Simulation summary

WCoIrRh (I-4m2)
functional: PBEsol
remark: without LO-TO splitting
top optical phonon: 234 cm⁻¹

Ba3PtO4 (I4/mmm), biaxial ε∥ = -0.5%, (001) plane
functional: HSE06
theoretical band gap: 2.9 eV

Mo2Co3Cu (P-6m2)
functional: HSE12
remark: doubtful
volume: 14 Å³ per atom

LaCoP (I4_1md), using the LaRhP cell parameters
functional: PBEsol+SOC
net moment: 0.1 μB per atom

SrCaCu2Si2 (P4mm)
functional: HSE06
theoretical band gap: 0.0 eV

MnCoNiCd (F-43m)
functional: r2SCAN
lowest optical phonon at the zone centre (negative if imaginary): 180.2 cm⁻¹

Ti2Rh2SbAs (P-4m2)
functional: PBEsol
remark: doubtful
static permittivity: 27

SiP (R3m)
functional: HSE06+D3(BJ)
theoretical band gap: 0.8 eV
expt.: SiP (Cmc21): band gap 1.71 eV

NaGeAs (P63mc), on the lattice of NaGeP
functional: r2SCAN
mean distance to the nearest neighbour: 2.632 Å
mean distance from the As site to its 3 nearest neighbours: 2.450 Å

ordered Hg0.5Zn0.5Se (I-42d)
functional: MACE-MPA-0+D3(BJ) (machine-learned potential)
elastic constant C44: 26.52 GPa
highest zone-centre vibration of the computed cell: 213.3 cm⁻¹
Poisson's ratio (Hill average): 0.364
longitudinal speed of sound in a polycrystal: 3.346 km/s
transverse speed of sound in a polycrystal: 1.546 km/s
elastic Debye temperature: 175.3 K

ordered Sn0.5Ge0.5 (F-43m), at 2 GPa
functional: r2SCAN
lattice constant a: 6.059 Å
density: 5.713 g/cm³
mean distance to the nearest neighbour: 2.624 Å
shortest distance from Sn to its first shell of neighbours: 2.624 Å
longest distance from Sn to its first shell of neighbours: 2.624 Å
change in volume: -3.297 %

Zn3CdSeS2Te (Cm)
functional: r2SCAN
volume: 24 Å³ per atom

Rn (P6_3/mmc), at 3 GPa
functional: rVV10
lowest optical phonon at the zone centre (negative if imaginary): 31.41 cm⁻¹

TaRh2In (Fm-3m)
functional: r2SCAN
lowest optical phonon at the zone centre (negative if imaginary): 78.23 cm⁻¹

Hg3Zn4S7 (I-4m2)
functional: r2SCAN
energy of formation: -0.6 eV per atom

TaV3CN (Imm2)
functional: PET-OMAD-S (machine-learned potential)
shear modulus (Hill average): 89.41 GPa
Young's modulus (Hill average): 234.9 GPa
Poisson's ratio (Hill average): 0.314
longitudinal speed of sound in a polycrystal: 6.180 km/s
transverse speed of sound in a polycrystal: 3.220 km/s
elastic Debye temperature: 474.6 K

KNaS (Pnma)
functional: r2SCAN
energy of formation: -1.0 eV per atom

rhombohedral LaAlO3, under biaxial strain of -4.5% in the (0001) plane, other dimensions fixed
functional: HISS
theoretical band gap: 5.7 eV
expt.: unstrained LaAlO3 (R-3c): band gap 5.6 eV (single crystal, optical measurement)

ZnCd2O3 (Cc)
functional: r2SCAN
remark: doubtful: the gap is so narrow that the bands may be inverted
mean electron mass: 0.06 electron masses

BaPtAuIn (R3m)
functional: AM05
density of states within about 0.2 eV of the Fermi level: 0.483 states/eV per atom
mean Fermi velocity: 6.333 10⁵ m/s

CsRbSc2O4 (P-6m2)
functional: HSE06
theoretical smallest direct gap: 4.602 eV

AgSn (Pmma)
functional: HSE06
density of states within about 0.2 eV of the Fermi level: 0.281 states/eV per atom
mean Fermi velocity: 11.49 10⁵ m/s

Ga2Se2Te (R-3m), biaxial ε∥ = +0.5%, (0001) plane
functional: rVV10
remark: without LO-TO splitting
top optical phonon: 211 cm⁻¹

Rb2LiAlF6 (P-3m1), biaxial ε∥ = -3%, (11-20) plane
functional: r2SCAN
energy relative to the unstrained cell: 6.831 meV/atom
mean in-plane stress, positive in tension: -2.639 GPa